compound	space group	case	experimental value	functional	result
TiMoN2 (titanium molybdenum nitride)	Imm2, orthorhombic	under biaxial strain of -2.4% in the (001) plane	-	PET-MAD-S 1.6 (machine-learned potential)	mean atomic volume 9.4 Å³ per atom
cubic BaF2	Fm-3m	-	volume = 19.86 Å³/atom (diffraction)	PET-OMat-S+D3(BJ) (machine-learned potential)	mean atomic volume 20.3 Å³ per atom
intermetallic NaHg2	Fd-3m, cubic	-	-	GGA-PBEsol	bulk elastic modulus 32 GPa
L10 AuCu	P4/mmm, tetragonal	pressurized to 9 GPa	AuCu (alloy, Fm-3m) at ambient pressure: bulk modulus = 163 GPa ((C11+2C12)/3 from measured elastic constants)	GGA-PBEsol	bulk elastic modulus 218 GPa
B2AsSb	P-4m2, tetragonal	+3.6% (001) biaxial strain, out-of-plane dimension fixed	-	PET-MAD-S 1.6 (machine-learned potential)	min. optical phonon freq. at Γ (imag. as negative) 158.2 1/cm
yttrium thiophosphate	I-4, tetragonal	-	YPS4 (I41/acd): volume = 22.47 Å³/atom (diffraction)	optB88-vdW	mean atomic volume 23.2 Å³ per atom
CaZn2Sb2 (calcium zinc antimonide)	P-3m1, trigonal	under biaxial strain of -1% in the (0001) plane	-	GGA-PBEsol	D(E) averaged from about 0.2 eV below to about 0.2 eV above EF 0.037 states/eV per atom; energy relative to the unstrained structure 1.624 meV per atom; mean in-plane stress σ∥ (positive = tensile) -1.098 GPa
antifluorite sodium telluride	-	pressurized to 4 GPa	-	GW (G0W0 from LDA)	calculated smallest direct gap 3.832 eV